Calculated properties

compound  symmetry  system  method  remark  result  measured
ordered Mo0.5W0.5STe  No. 187  biaxially strained by -0.75% in the (0001) plane  PBE+D3(BJ)  -  computed band gap 0.00 eV  -
TmAgGe  No. 189  biaxially strained by -1.5% in the (0001) plane  LDA  -  density of states within about 0.2 eV of the Fermi level 3.896 states/eV per atom; spin polarisation near the Fermi level -88.84 %; largest spin moment on one atom 1.372 μB; energy relative to the unstrained cell 3.328 meV/atom; mean in-plane stress, positive in tension -2.065 GPa  TmAgGe (P-62m): ordered moment = 6.3 μB (for Tm, give or take 0.1, at 2 K, by neutron diffraction, on a single crystal)
W2Mo2S3Se5  P3m1  at 4 GPa  PBE+D3(BJ)  -  volume 17.7 Å³/atom  -
copper gallium oxide  No. 156  -  PBE+U  -  density of states within about 0.2 eV of the Fermi level 0.245 states/eV per atom; mean Fermi velocity 1.761 10⁵ m/s; spin polarisation near the Fermi level -47.00 %; largest spin moment on one atom 0.087 μB  -
BaAl2SnO6  R3  -  PBEsol  doubtful: it includes the strain energy of another functional's geometry  formation energy -2.53 eV/atom  -
AlSiGeTaO8  No. 119  biaxially strained by -0.5% in the (001) plane  r2SCAN  doubtful  hole mass (harmonic mean over directions) 1.437 m_e  -
copper  No. 225  -  rVV10  -  volume 12.1 Å³/atom  volume = 11.79 Å³/atom (293 K, diffraction)
FeNi2O3  No. 164  -  PBE  -  volume 9.7 Å³/atom  -
Pb3CdSe4  No. 12  biaxially strained by +3% in the (100) plane  PBEsol  -  mean electron effective mass 0.20 m_e  -
ZrTi2GeO8  Cm  -  LDA  -  volume 11.6 Å³/atom  -
ordered Ga0.6Al0.4As0.8P0.2  No. 160  -  GFN1-xTB (tight binding)  -  elastic constant C44 27.31 GPa; Poisson's ratio (Hill average) 0.286; Vickers hardness (empirical estimate) 4.578 GPa; longitudinal speed of sound in a polycrystal 4.830 km/s; transverse speed of sound in a polycrystal 2.645 km/s; elastic Debye temperature 309.9 K  -
PbZnTe2  -  atomically thin sheet, under an in-plane biaxial strain of +0.5%  revPBE+D3(BJ)  -  energy relative to the unstrained cell 0.361 meV/atom; mean in-plane stress, positive in tension 0.306 N/m  -